Computed values

Crystal, Symmetry, Case, Theory, Result, observed
NiFe₅Re, R3m, -, PBEsol, magnetic moment 1.2 Bohr magnetons per atom, -
AuMgF₅, P1̄, -, PET-MAD-S 1.6 (machine-learned potential), G_H 21.91 GPa; aggregate Young's modulus Y (VRH) 56.00 GPa; Poisson's ratio (Voigt–Reuss–Hill average) 0.278; polycrystalline longitudinal sound velocity 3.599 km/s; transverse sound velocity v_t of the polycrystalline aggregate 1.996 km/s; θ_D^el 277.0 K, -
nitrogen (N), C222₁, -, M06-SX, calculated smallest valence-to-conduction band gap at the same k-point 10.49 eV; median energy of optical transitions 14.88 eV, "N2 (Pa-3): optical gap = 8.5 eV (film, 6 K, VUV absorption)"
CuNi₂Pd₄Co, P4mm, -, PET-OMat-S (machine-learned potential), C44 97.93 GPa; Poisson's ratio (Voigt–Reuss–Hill average) 0.327; polycrystalline longitudinal sound velocity 4.907 km/s; transverse sound velocity v_t of the polycrystalline aggregate 2.487 km/s; θ_D^el 350.1 K, -
Ni₂Pt₅Co₂Pd, P2/m, +2% uniaxial deformation along [100], r2SCAN, longest center-to-vertex distance in the Ni coordination polyhedron 2.763 Å; mean ε_trans -0.531 %, -
Au₃Pt₅Co₂Fe₂, Cm, -, PET-OMat-S (machine-learned potential), G_H 66.96 GPa; aggregate Young's modulus Y (VRH) 178.9 GPa; Poisson's ratio (Voigt–Reuss–Hill average) 0.336; polycrystalline longitudinal sound velocity 4.042 km/s; transverse sound velocity v_t of the polycrystalline aggregate 2.010 km/s; θ_D^el 272.3 K, -
A15 IrCr₃, -, ε_biax = +3% in the (001) plane, r2SCAN, crystallographic density D_x 11.43 g/cm^3; minimum first-shell distance around Ir 2.566 Å; longest center-to-vertex distance in the Ir coordination polyhedron 2.629 Å, -
MnTaSe₅, P2₁/m, ferromagnetic order, PBEsol+SOC, average DOS within approximately ±0.4 eV of the Fermi level 0.367 states/eV per atom; maximum site-projected spin moment 3.453 μ_B; largest orbital moment magnitude on any atom 0.027 μ_B, -
GaEuSi, P6₃/mmc, constrained to the EuGaGe lattice, PBEsol, calculated bandgap 0.0 eV, -
Mn3Fe3PdNi, C2/m, -, PBEsol, cell volume per atom 12 Å³/atom, -
LuNaTe₂, P6₃/mmc, -, MACE-MPA-0 (machine-learned potential), E_form -1.3 eV per atom, -
PtCo3, Pm-3m, -, WC, average DOS within approximately ±0.2 eV of the Fermi level 1.218 states/eV per atom; avg. Fermi velocity v_F 3.294 10⁵ m/s; near-E_F spin polarization -61.65 %; maximum site-projected spin moment 1.759 μ_B, -
Sn2BiSbS5, Cmc21, -, PBEsol, calculated bandgap 0.2 eV, -
tetrabasic lead sulfate (Pb₅SO₈), -, ε_biax = -2% in the (001) plane, r2SCAN, E(ε) − E(0) 2.651 meV/atom; avg. in-plane stress (+ = tension) -1.327 GPa, -
Ag₂SrS₂, I4₁/amd, +1.5% uniaxial deformation along [100], HSE06, calculated bandgap 3.1 eV, -
HfTiTa2Si8, P2, +6.75% shear strain between [001] and [010], PET-OMat-S (machine-learned potential), E(ε) − E(0) 19.48 meV/atom; shearing stress 6.232 GPa, -
RuW₂, I4/mmm, -, AM05, reflectance R at λ = 589 nm 56.90 %; optical constant n at 589 nm 2.915; extinction coefficient at 589 nm 3.424; optical constant n at 193 nm 1.304; extinction coefficient at 193 nm 3.060, -
YRhZn4, F-43m, -, LDA, calculated smallest valence-to-conduction band gap at the same k-point 0.899 eV, -
carbon dioxide (CO₂), Pbcn, at 3 gigapascals, HSE06+D3, calculated bandgap 8.5 eV, -
ordered Ta₀.₇₅Nb₀.₂₅N, Imm2, -, PBEsol, average DOS within approximately ±0.2 eV of the Fermi level 0.049 states/eV per atom, -
LiSb₃O₄Cl₂, Amm2, -, PBEsol, calculated bandgap 2.0 eV, -
BeCd3TeSe3, R3m, -, GLLB-SC, orientationally averaged effective hole mass (harmonic average) 0.388 mₑ, -
MoLi₂NaO₄, P4̄2₁m, -, HSE06, maximum site-projected spin moment 0.821 μ_B, -
SnPbSe₂, P2₁/m, -, r2SCAN+rVV10, cell volume per atom 28 Å³/atom, -